Calculated properties

## Rb2NiAs2O7 [P21212]
PBE+U results
unit-cell parameter a: 8.321 Å
unit-cell parameter b: 8.553 Å
unit cell dimension c: 6.144 Å

## Ca2BiTaO6 [Pmm2]
rev-vdW-DF2 results
mean atomic volume: 16.5 Å^3/atom

## GdGa3O6 [R3]
r2SCAN results
electron band mass: 0.29 m_e

## ZrTiV2Co4Si4 [Pm]
PBE results
unit-cell parameter a: 6.135 Å
unit-cell parameter b: 3.660 Å
unit cell dimension c: 6.944 Å
crystallographic density D_x: 6.274 g cm⁻³
nearest-neighbor distance averaged over all atoms: 2.370 Å
β angle of the conventional unit cell: 90.36 °

## bct Si [I4/mmm]
r2SCAN results
mean atomic volume: 21.3 Å^3/atom
measured: Si (Fd-3m): volume 20.02 Å³/atom (diffraction)

## TiTaRu2 [P4/mmm, tetragonal]
PET-OMat-S (machine-learned potential) results
Hill-averaged shear modulus G_H: 74.87 GPa
Hill Young's modulus E_H: 202.2 GPa
elastic stiffness coefficient c11: 329.4 GPa
elastic stiffness coefficient c12: 154.5 GPa
elastic stiffness coefficient c13: 192.1 GPa
elastic stiffness coefficient c33: 292.3 GPa

## Si8CGe7 [Amm2, orthorhombic]
GFN1-xTB (tight binding) results
mean atomic volume: 21.2 Å^3/atom

## galena (PbS) [Fm-3m, cubic], biaxial ε_∥ = +1.5%, (001) plane
optB86b-vdW results
calculated band-gap energy: 0.48 eV
measured: unstrained PbS (Fm-3m): band gap 0.41 eV (direct)

## FeCo3 [Pm-3m, cubic]
r2SCAN results
magnetization M: 2.03 μ_B/atom

## SrMgSe2 [R-3m, rhombohedral]
LDA results
directionally averaged hole effective mass (harmonic mean): 0.333 m_e

## Cd3Hg3Zn2Se8 [Cmm2], +0.8% biaxial strain in the (001) plane
Stillinger-Weber (force field) results
remark: without LO-TO splitting
highest-frequency Γ mode without LO–TO splitting: 294 cm-1

## Ta2NbGe6 [C222]
PBE results
mean atomic volume: 16.4 Å^3/atom